{"compound": "C₁₀H₂₀CdN₁₀O₁₀", "space_group": "P-1", "method": "r2SCAN+rVV10", "elastic constant (C45) [GPa]": -0.6, "elastic constant (C46) [GPa]": -1.2, "elastic constant (C56) [GPa]": 0.5}
{"compound": "Ga₂Au₂AgCa", "space_group": "P-3m1", "method": "DFT (r2SCAN)", "formation energy [eV/atom]": -0.49}
{"compound": "Zr₂TeSe₂", "space_group": "Immm", "method": "r2SCAN+rVV10", "interband ε2 (3 eV)": 7.3, "interband ε2 (5 eV)": 7.7}
{"compound": "PrTa3O9", "space_group": "P21/m", "method": "DFT (r2SCAN)", "volume [Å³/atom]": 13.0, "measured": "volume = 12.88 Å³/atom (diffraction)"}
{"compound": "Rh₂NiMg₈", "space_group": "C2/m", "method": "DFT (r2SCAN)", "plasma frequency [eV]": 4.55, "rms Fermi velocity [×10⁵ m/s]": 6.24, "resistivity times mean free path [×10⁻¹⁶ Ω m²]": 15.5, "lowest plasma frequency [eV]": 4.13, "highest plasma frequency [eV]": 4.77, "resistivity times mean free path along best axis [×10⁻¹⁶ Ω m²]": 14.3}
{"compound": "BiIn₃Se", "space_group": "P2₁/m", "method": "r2SCAN+rVV10", "mean Bader charge (In) [e]": 0.43, "mean Bader charge (Bi) [e]": -0.37, "mean Bader charge (Se) [e]": -0.92}
{"compound": "Ba₂NaCsI₆", "space_group": "R3", "method": "r2SCAN+rVV10", "volume [Å³/atom]": 50.7}
{"compound": "Hf3Ni4Ge2Si2", "space_group": "Immm", "method": "DFT (r2SCAN)", "computed band gap with spin-orbit coupling [eV]": 0.00}
{"compound": "C₂₇H₂₄FeN₂", "space_group": "P1", "method": "r2SCAN+rVV10", "energy above hull [meV/atom]": 173, "cohesive energy [eV/atom]": 5.15, "density [g/cm³]": 1.46}
{"compound": "SnTi₃", "space_group": "Cmcm", "method": "DFT (r2SCAN)", "electrons per atom (filled shells, Ti 3d)": 3.0, "band centre from the Fermi level (filled shells, Ti 3d) [eV]": -1.31, "electrons per atom (filled shells, Sn 5s)": 1.4, "band centre from the Fermi level (filled shells, Sn 5s) [eV]": -8.30, "electrons per atom (filled shells, Sn 5p)": 3.3, "band centre from the Fermi level (filled shells, Sn 5p) [eV]": -3.13}
{"compound": "InZnON", "space_group": "Pca2₁", "method": "DFT (r2SCAN)", "electrons per atom (filled shells, Zn 3d)": 9.9, "band centre from the valence band top (filled shells, Zn 3d) [eV]": -5.03, "electrons per atom (filled shells, In 5s)": 0.7, "band centre from the valence band top (filled shells, In 5s) [eV]": -5.40, "electrons per atom (filled shells, In 5p)": 1.0, "band centre from the valence band top (filled shells, In 5p) [eV]": -3.43}
{"compound": "In₇Mg₅La", "space_group": "Imm2", "method": "DFT (r2SCAN)", "elastic constant (C11) [GPa]": 65.9, "elastic constant (C12) [GPa]": 37.0, "elastic constant (C13) [GPa]": 29.1, "elastic constant (C22) [GPa]": 61.3, "elastic constant (C23) [GPa]": 37.1, "elastic constant (C33) [GPa]": 96.5}
{"compound": "TbSm₂Tl₃S₆", "space_group": "C2/m", "method": "r2SCAN+rVV10", "electron mass (along a) [m_e]": 0.61, "electron mass (along b) [m_e]": 0.62, "electron mass (normal to the ab plane) [m_e]": 8.1}
{"compound": "CeLaSi", "space_group": "I4/mmm", "method": "DFT (r2SCAN)", "resistivity times mean free path along worst axis [×10⁻¹⁶ Ω m²]": 33.2, "spin polarisation of current [%]": -35}
{"compound": "Zn2GaAl5", "space_group": "Cmcm", "method": "DFT (r2SCAN)", "shear modulus [GPa]": 28.1, "Young's modulus [GPa]": 75.3, "Poisson ratio": 0.34, "density [g/cm³]": 4.09, "hydrostatic bulk modulus [GPa]": 77.5, "universal anisotropy index": 0.60}
{"compound": "ZrInF₅", "space_group": "C2/c", "method": "DFT (r2SCAN)", "density [g/cm³]": 3.88}
{"compound": "RbFe3(SeO4)2(OH)6", "space_group": "R-3m", "method": "r2SCAN+U", "Curie Weiss temperature [K]": -435}
{"compound": "GaY₆P₂S₃", "space_group": "C2/m", "method": "DFT (r2SCAN)", "volume [Å³/atom]": 22.6}
{"compound": "Rh₂ZrY", "space_group": "P4/mmm", "method": "DFT (r2SCAN)", "volume [Å³/atom]": 18.9}
{"compound": "CoLi₂P₂O₇", "space_group": "C2/c", "method": "hybrid DFT (HSE06)", "computed band gap [eV]": 4.74}
{"compound": "Pt₆PdCr₂", "space_group": "C2/m", "method": "DFT (r2SCAN)", "elastic constant (C11) [GPa]": 305, "elastic constant (C12) [GPa]": 184, "elastic constant (C13) [GPa]": 169, "elastic constant (C22) [GPa]": 311, "elastic constant (C23) [GPa]": 193, "elastic constant (C33) [GPa]": 318}
{"compound": "LaY(PO4)2", "space_group": "P-3m1", "method": "DFT (r2SCAN)", "mean electron effective mass [m_e]": 5.90}
{"compound": "NaClO₃ (sodium chlorate)", "space_group": "P2₁3", "method": "DFT (r2SCAN)", "formation energy [eV/atom]": -0.73, "measured": "formation enthalpy = -365.8 kJ/mol (cubic)"}
{"compound": "NbZr₂Sc", "space_group": "P4/mmm", "method": "DFT (r2SCAN)", "elastic constant (C11) [GPa]": 134, "elastic constant (C12) [GPa]": 56.9, "elastic constant (C13) [GPa]": 75.9, "elastic constant (C33) [GPa]": 90.1, "elastic constant (C44) [GPa]": 34.8, "elastic constant (C66) [GPa]": 42.6}
{"compound": "MnBeKS₃", "space_group": "Cmcm", "method": "DFT (r2SCAN)", "nearest neighbours (Be–S) [Å]": 2.11, "nearest neighbours (Mn–S) [Å]": 2.39, "nearest neighbours (K–S) [Å]": 3.10}
{"compound": "Al₃Cu₂Sr", "space_group": "Cmcm", "method": "DFT (r2SCAN)", "states at the Fermi level [per eV per atom]": 0.19}
{"compound": "ClO₂SbF₆", "space_group": "P2/c", "method": "r2SCAN+rVV10 shifted to the HSE06 gap", "onset of direct absorption at 1 per μm [eV]": 4.15, "computed onset above band gap [eV]": 0.01, "onset of direct absorption at 10 per μm [eV]": 4.36, "direct absorption at 589 nm [per μm]": 0.00, "efficiency of an ideal solar cell 0.5 μm thick by direct absorption [%]": 0.0}
{"compound": "Y6NiPd2", "space_group": "P21/c", "method": "DFT (r2SCAN)", "site moments (Ni) [μB]": 0.03}
{"compound": "RhMnP", "space_group": "P-62m", "method": "DFT (r2SCAN)", "elastic constant (C11) [GPa]": 287, "elastic constant (C12) [GPa]": 128, "elastic constant (C13) [GPa]": 113, "elastic constant (C33) [GPa]": 252, "elastic constant (C44) [GPa]": 75.6}
{"compound": "VO(SeO₃) (vanadyl selenite)", "space_group": "P2₁/c", "method": "r2SCAN+U", "mean spins with what they induce (V) [μB]": 1}
{"compound": "C₁₀H₁₄Cl₄", "space_group": "P2₁", "method": "r2SCAN+rVV10", "formation energy [eV/atom]": -0.18}
{"compound": "GaCuAg₂Se₄", "space_group": "I-4", "method": "DFT (r2SCAN)", "unscreened plasma energy of free electrons [eV]": 2.87, "lowest plasmon [eV]": 1.95, "width of clear window above plasmon [eV]": 0.00, "sunlight absorbed by an opaque piece [%]": 56, "daylight through a 10 nm film [%]": 91, "width of hyperbolic range [eV]": 0.00}